First-principles data

HISS predicts that zirconium-site scandium in AuZr$_{2}$B$_{2}$ (space group No. 65) (1 in 12) has an electronic DOS in a window of about ±0.4 eV centered on the Fermi energy of 0.354 states/eV per atom.
r2SCAN+SOC gives a neutral tantalum interstitial in AlTa (space group No. 194) (36-atom cell) an electronic DOS in a window of about ±0.4 eV centered on the Fermi energy of 0.428 states/eV per atom.
HSE12s gives zirconium-site vanadium in Zn$_{2}$Rh$_{3}$Zr (space group No. 164) (1 in 6) an electronic DOS in a window of about ±0.4 eV centered on the Fermi energy of 0.296 states/eV per atom.
r2SCAN meta-GGA gives a neutral Si-on-Ni antisite (13-fold site) in Ni2Si (space group Pmmn) (36-atom cell) an electronic DOS in a window of about ±0.4 eV centered on the Fermi energy of 0.350 states/eV per atom.
WC gives PtNi (space group No. 12) an electronic DOS in a window of about ±0.4 eV centered on the Fermi energy of 1.433 states/eV per atom, a spin polarization near E$_{F}$ of -44.48 % and a largest local magnetic moment (spin contribution) of 0.755 μB. In experiments on Ni0.5Pt0.5 (alloy, Fm-3m), the ordered moment is 0.28 μB (for Ni, magnetic diffuse neutron scattering).
BEEF-vdW gives hafnium-site titanium in CuIrHfSc (space group No. 216) (1 in 8) an electronic DOS in a window of about ±0.4 eV centered on the Fermi energy of 0.705 states/eV per atom.
r2SCAN meta-GGA predicts that Co substituting for Mo in Mo2GaC MAX phase (space group P63/mmc) (1 in 16) has an electronic DOS in a window of about ±0.4 eV centered on the Fermi energy of 0.549 states/eV per atom.
HSE12s predicts that AlRuMo (space group No. 107) has an electronic DOS in a window of about ±0.4 eV centered on the Fermi energy of 0.400 states/eV per atom.